Simulation summary

r2SCAN meta-GGA run on BaCa8As5P in P1 (remark: doubtful) finished: average electron effective mass = 0.75 m0
r2SCAN meta-GGA run on ZrNi2P2 in I4/mmm, -1% biaxial strain in the (100) plane finished: unit-cell parameter c = 9.364 angstrom, crystal density = 7.055 g cm⁻³, average nearest-neighbor distance = 2.332 angstrom, minimum first-shell coordination distance d_min of Ni = 2.207 angstrom, first-shell Ni bond distance (max.) = 2.227 angstrom, ε⊥ (normal to the (100) plane) = 0.776 %
WC run on trigonal Ba2Ag in P-3m1 finished: average volume per atom = 46.0 Å³/atom
BEEF-vdW run on CF4 phase II, at 4 GPa (remark: doubtful: the pseudopotential, basis or grid may have caused an error) finished: average volume per atom = 11.0 Å³/atom; vs expt.: CF4 (C2/c) at ambient pressure: volume = 13.32 Å³/atom (diffraction)
HSE06 hybrid DFT run on orthorhombic Cu2MgGeS2Te2 in Fmm2 finished: ΔEf = -0.52 eV per atom
rVV10 run on tetragonal NbV2Pd3 in P4/mmm finished: ΔEf = -0.19 eV per atom
PET-MAD-S 1.6 (machine-learned potential) run on Cu10InSn in C2/m, -0.8% biaxial strain in the (010) plane finished: average volume per atom = 13.1 Å³/atom
r2SCAN meta-GGA run on monoclinic Cs3Tl2InO6 in C2/m finished: lattice constant a = 6.072 angstrom, unit-cell edge length b = 10.52 angstrom, unit-cell parameter c = 7.005 angstrom, crystal density = 7.891 g cm⁻³, average nearest-neighbor distance = 2.452 angstrom, lattice parameter β (conventional cell) = 106.8 °
DFT (PBEsol) run on rhombohedral Cs3Cu3As2 in R-3m finished: bulk modulus B0 = 23 GPa
PET-OMat-S (machine-learned potential) run on monoclinic AgCdInSe3 in Cm finished: ΔEf = -0.48 eV per atom
mTASK run on triclinic Nb2O2IBr3 in P1, under uniaxial strain of +1% in the [010] direction finished: computed lowest direct band-gap energy E_dir = 1.594 eV
HSE06+D3 run on 1T-HfSe2 in P-3m1, applied [1-100]–[0001] shear of +3% finished: computed band gap = 1.12 eV; vs expt.: unstrained HfSe2 (P-3m1): band gap = 1.1 eV
SCAN run on L12 Au3Cu, under biaxial strain of +2% in the (110) plane, other dimensions fixed finished: computed band gap = 0.00 eV; vs expt.: unstrained Au3Cu (ordered L1_2, Pm-3m): band gap = 0 eV (metallic, no gap)
PET-OMat-S (machine-learned potential) run on rhombohedral B5P3AsSb in R3m finished: elastic stiffness c44 = 106.1 GPa, Hill-averaged Poisson ratio = 0.159, empirically estimated Vickers hardness = 17.66 GPa, speed of sound (longitudinal, polycrystalline) = 8.259 km/s, speed of sound (shear waves, polycrystal) = 5.258 km/s, Debye temperature derived from elastic moduli = 722.9 K
MACE-MPA-0 (machine-learned potential) run on trigonal Ba2AlAu in P3m1 finished: ΔEf = -0.33 eV per atom
SOGGA run on YLu3Zr2P6 in Amm2, -1.5% biaxial strain in the (010) plane finished: density of states within about 0.4 eV of the Fermi energy = 0.265 states/eV per atom
r2SCAN meta-GGA run on PdNiB2 in Pmn21 finished: computed band gap = 0.00 eV
r2SCAN meta-GGA run on CdBi4Sb4Se in R3m (remark: without LO-TO splitting) finished: highest optical phonon frequency at Γ = 196 1/cm
r²SCAN+D3(BJ) run on rhombohedral Ca2PI in R3m (remark: doubtful: it includes the strain energy of another functional's geometry) finished: ΔEf = -1.70 eV per atom
rev-vdW-DF2 run on HfSn3S3Se5 in P3m1 finished: average electron effective mass = 0.53 m0
RS-DDH run on trigonal Ga2AlPAs2 in P3m1, biaxially strained by +1.5% in the (0001) plane finished: computed lowest direct band-gap energy E_dir = 1.528 eV
DFT (PBEsol) run on NbPd6Ga in P4/mmm finished: crystal density = 11.34 g cm⁻³, average nearest-neighbor distance = 2.737 angstrom, lattice constant a = 3.890 angstrom, unit-cell parameter c = 7.757 angstrom, ⟨d⟩ from the Pd site to its 12 NNs = 2.748 angstrom
r²SCAN+rVV10 run on tetragonal Ba2ScO3Cl in P4/nmm finished: average volume per atom = 18.5 Å³/atom
MS-B86bl run on cubic Ni2CuAl in Fm-3m finished: average volume per atom = 11.3 Å³/atom